Relaxed structures from a DFT study of Mg on Ti's site in BaTiO3 (P4mm)

They can include metastable forms and reference structures, such as a clean host or a free molecule. Learned potentials proposed many of the starting structures, and made any amorphous part.

A periodic cell (Ba12MgO36Ti11), relaxed in r2SCAN with forces of up to 0.23 eV/Å left:
60
Lattice="-3.972 -7.944 -4.1134 3.972 -7.944 4.1134 -7.944 3.972 4.1134" pbc="T T T"
Ti -5.908 -5.968 -2.167
O -1.962 -11.947 -1.987
O -1.999 -8.049 -2.023
Mg -1.999 -6.067 -1.991
O -7.95 -5.954 -2.013
O -4.04 -5.91 -2.015
O -1.996 -3.563 -1.426
O -2.004 -2.451 -0.376
Ba -3.962 -11.935 0.023
Ba -0.028 -11.914 -0.013
Ba -3.972 -7.939 -0.001
Ba -11.901 -3.978 0.006
Ba -7.957 -3.976 -0.016
O -1.984 -13.896 0.088
O -2.024 -9.931 0.086
O -9.933 -5.974 0.091
O -5.987 -5.984 0.1
O -1.987 -5.979 0.135
Ba -4.086 -4.014 0.052
O -5.953 -1.982 0.098
Ti -1.98 -9.928 1.941
O -0.021 -9.854 1.976
Ti -5.989 -5.987 1.968
Ti -1.989 -5.962 1.961
Ti -9.949 -5.913 1.962
Ti -6.031 -1.977 1.959
O -3.905 -1.997 2.039
O -0.023 -2.028 2.03
O -1.966 -0.055 1.99
O -5.941 -11.89 2.098
O -2.005 -11.889 2.097
O -7.931 -9.936 2.09
O -3.984 -9.905 2.083
O -5.959 -7.942 2.068
O -2.006 -7.931 2.126
O 1.999 -7.917 2.132
O -7.939 -5.985 2.1
O -3.974 -5.954 2.102
O 0.026 -5.971 2.095
O -5.976 -3.967 2.112
O -1.975 -3.979 2.119
O -7.891 -1.92 2.086
O -5.93 0.014 2.098
Ti -5.956 -9.925 2.23
Ti -1.998 -2.027 2.286
Ba -7.988 -3.935 4.042
O -5.969 -9.871 4.089
Ba 0 -7.964 4.105
Ba -3.945 -7.937 4.09
O -5.963 -5.997 4.133
Ba -3.953 -3.952 4.08
O -1.981 -1.976 4.094
Ba -7.855 -0.036 4.148
Ba -3.976 0.008 4.085
O -1.95 -5.966 4.212
O -5.927 -1.997 4.228
Ti -5.952 -5.755 5.949
Ti -1.969 -5.961 6.07
O -3.958 -5.893 6.108
Ti -5.947 -1.922 6.094

A periodic cell (Ba12MgO36Ti11), relaxed in r2SCAN with forces of up to 0.20 eV/Å left:
60
Lattice="-3.972 -7.944 -4.1134 3.972 -7.944 4.1134 -7.944 3.972 4.1134" pbc="T T T"
Ti -5.899 -5.962 -2.131
O -5.972 -7.947 -2.002
O -8.025 -5.955 -1.953
O -4.042 -6.004 -2.023
O -3.944 -10.013 -1.909
Ti -2.072 -10.138 -1.772
Ba -7.861 -3.914 -0.065
O -5.982 -9.929 0.032
Ba -4.029 -7.953 0.015
Ba -3.949 -3.986 -0.014
Ba -0.054 -3.984 -0.022
O -2.029 -13.872 0.118
O -1.954 -9.916 0.072
O -1.968 -6.043 0.061
O -5.977 -5.946 0.105
O -1.964 -1.984 0.143
O -5.921 -1.95 0.053
O -9.904 -5.333 0.562
O -9.906 -4.273 1.665
Ti -2.026 -5.968 1.909
Ti -6.013 -5.967 1.97
Ti -6.017 -1.985 2.007
Mg -9.923 -1.927 1.989
O -1.959 -11.895 2.101
O 2.005 -11.83 2.095
O -7.959 -9.922 2.067
Ti -6.012 -9.939 2.092
O -3.907 -9.931 2.054
Ti -1.987 -9.904 2.109
O 0.023 -9.913 2.095
O -1.956 -7.965 2.099
O -5.924 -7.938 2.056
O 1.984 -7.908 2.091
O -3.931 -5.988 2.083
O 0.025 -5.958 2.079
O -5.928 -3.965 2.086
O -1.982 -4.018 2.082
O -7.865 -2.021 2.061
O -3.955 -1.992 2.099
Ti -2.043 -1.986 2.051
O -7.877 -6.022 2.196
O -5.965 0.026 2.173
O -5.953 -9.931 3.98
Ba -4.012 -7.957 4.084
Ba 0.032 -7.958 4.11
Ba 3.874 -7.897 4.072
Ba -7.922 -3.99 4.092
Ba -3.983 -3.97 4.065
Ba -3.966 -0.002 4.105
Ba -7.897 -8.001 4.153
O -1.987 -6.004 4.158
O -5.916 -5.946 4.235
Ba -0.048 -4.008 4.157
O -5.967 -1.997 4.181
Ti -1.989 -5.948 5.955
Ti -5.951 -6.012 6.098
O -1.991 -3.992 6.144
Ti -6.004 -2.058 6.05
O -5.938 -0.021 6.163
O -3.92 -5.939 6.281

A periodic cell (Ba26MgO78Ti25), relaxed in r2SCAN with forces of up to 0.11 eV/Å left:
130
Lattice="11.9159 3.972 0 0 11.9159 -4.1134 3.972 0 12.3402" pbc="T T T"
Ti 1.955 9.977 -2.155
Ti 5.939 9.955 -2.162
Ti 9.886 13.915 -2.158
O 1.992 7.906 -1.991
O 5.972 7.937 -2.011
O 4.011 9.917 -2.019
O 7.962 9.93 -2.02
O 11.889 9.923 -2.011
O 1.996 11.811 -2.001
O 5.97 11.92 -2.006
O 9.93 11.898 -2.006
O 7.991 13.909 -1.998
O 11.926 13.882 -2.005
Ti 9.921 9.949 -1.917
Ba 4.022 7.999 -0.07
Ba 0.016 0.02 -0.006
O 1.988 2.051 -0.044
Ba 3.999 3.965 -0.029
Ba 7.944 3.967 -0.023
O 1.975 5.926 0.024
Ba 7.937 7.946 -0.004
Ba 11.92 7.937 0.01
O 9.9 9.945 0.029
Ba 3.989 11.942 -0.014
Ba 7.915 11.947 0.006
Ba 11.902 11.969 -0.029
O 5.972 1.991 0.12
O 5.978 5.965 0.094
O 9.916 5.966 0.109
O 1.995 9.931 0.13
O 5.961 9.944 0.111
O 9.938 13.913 0.124
Ti 2.082 6.173 1.835
Ti 6.011 5.962 1.945
Ti 5.887 2.001 1.981
Ti 9.981 5.948 1.958
O 3.971 6.036 1.999
Ti 5.976 9.931 1.967
Ti 9.963 9.931 2.028
Ti 2.004 10.024 1.971
O 11.84 10.003 2.001
Ti 9.932 13.89 1.974
Mg 1.984 1.881 2.103
O 4.036 2.04 2.112
O 5.968 4.001 2.108
O 9.934 3.977 2.102
O 7.917 5.974 2.109
O 11.841 6.012 2.112
O 1.976 7.978 2.149
O 5.958 7.963 2.105
O 9.896 7.989 2.099
O 3.962 9.94 2.118
O 7.922 9.956 2.103
O 5.947 11.919 2.121
O 9.903 11.935 2.108
O 11.916 13.91 2.118
O 1.958 4.342 2.606
O 1.952 5.421 3.682
Ba 7.933 3.965 4.101
Ba 11.91 3.981 4.092
Ba 7.925 7.944 4.093
Ba 3.999 7.951 4.114
Ba 3.996 11.946 4.117
Ba 7.914 11.936 4.117
Ba 11.909 11.911 4.11
Ba 4.077 3.934 4.173
O 5.947 5.97 4.235
Ba 11.801 7.885 4.179
O 5.947 9.917 4.241
O 9.93 9.941 4.192
O 9.956 13.889 4.235
O 13.907 13.909 4.234
O 1.977 1.978 4.268
O 5.976 1.982 4.265
O 9.89 5.941 4.25
Ti 9.919 5.928 6.104
Ti 5.971 5.966 6.095
Ti 13.912 6.004 6.085
Ti 5.923 9.949 6.095
Ti 9.897 9.933 6.082
O 13.904 11.848 6.129
Ti 9.916 13.899 6.082
Ti 13.882 13.919 6.07
O 3.953 1.992 6.241
Ti 5.973 1.98 6.18
O 7.955 1.999 6.239
O 5.955 3.99 6.242
O 9.92 3.981 6.243
O 13.896 3.969 6.244
O 3.918 5.942 6.17
O 7.925 5.961 6.239
O 11.892 5.956 6.24
O 5.949 7.937 6.231
O 13.892 7.939 6.246
O 9.919 7.959 6.235
O 3.976 9.916 6.232
O 7.973 9.936 6.216
O 11.958 9.915 6.16
O 5.957 11.889 6.23
O 9.949 11.909 6.23
O 11.941 13.886 6.228
Ti 13.897 9.917 6.447
Ba 7.922 3.961 8.23
Ba 11.908 3.979 8.213
Ba 11.891 7.932 8.246
Ba 3.981 7.963 8.236
Ba 7.937 7.954 8.202
Ba 7.918 11.941 8.221
Ba 11.89 11.937 8.236
O 5.961 1.983 8.295
Ba 4.009 3.949 8.264
O 5.935 5.972 8.329
O 9.922 5.955 8.346
O 5.964 9.911 8.325
O 9.949 9.941 8.325
O 13.894 9.94 8.254
O 13.909 13.881 8.335
O 13.888 5.962 8.36
Ti 5.966 6.001 10.19
Ti 9.932 5.965 10.197
Ti 13.9 5.968 10.198
O 3.952 1.984 10.333
O 7.974 1.978 10.325
O 5.958 3.965 10.307
O 9.934 3.961 10.349
O 13.907 3.956 10.347
O 7.947 5.949 10.333
O 11.912 5.949 10.337
O 13.904 7.949 10.35
Ti 5.952 2.031 10.352
